Calculated properties

A 2D sheet of InS (indium monosulfide) (+1.5% uniaxial strain in its plane, at right angles to a shortest lattice vector) was studied in r2SCAN, where its electron affinity equals 4.59 eV.
Within MACE-MPA-0 (machine-learned potential), Fe5CoTe6 (#164) is found to have a volume of 18.3 Å³ per atom.
Hf3NbO8 (#115) was studied in PBEsol (remark: doubtful), where its density of states within about 0.4 eV of the Fermi level equals 0.260 states/eV per atom.
Within PET-OMat-S (machine-learned potential), Fe3Sn (Fm-3m) is found to have a lowest optical phonon at the zone centre (negative if imaginary) of 163.3 cm⁻¹.
RbZnMnF6 (#74) was studied in PBE+U, where its net moment equals 0.00 μB per atom.
Within PET-OMat-S+D3(BJ) (machine-learned potential), AsTaCl8 (#3) is found to have a volume of 27.4 Å³ per atom.
Within PBE, AlBiO4 (#186) is found to have an energy of formation of -1.34 eV per atom.
A 2D sheet of Bi2Te2Se (+2% biaxial strain in its plane) was studied in PBE, where its energy relative to the unstrained cell equals 5.206 meV/atom and its mean in-plane stress, positive in tension equals 1.365 N/m.
Measurements on Ta5B6 (Cmmm) find a volume of 10.61 Å³/atom (diffraction). Ta5B6 (Cmmm) was studied in SevenNet-0 (machine-learned potential), where its volume equals 10.8 Å³ per atom.
Ga7AlAs8 (#156) was studied in PBEsol, where its volume equals 22.7 Å³ per atom.
Within PBEsol, Mg4Ta2Se9 (P-3c1) (remark: without LO-TO splitting) is found to have a top optical phonon of 276 cm⁻¹.
Within PBEsol, TlCu2TaS4 (#40) (-2.4% biaxial strain in the (001) plane) is found to have a hole mass (harmonic mean over directions) of 0.971 m_e, an energy relative to the unstrained cell of 4.509 meV/atom and a mean in-plane stress, positive in tension of -1.329 GPa.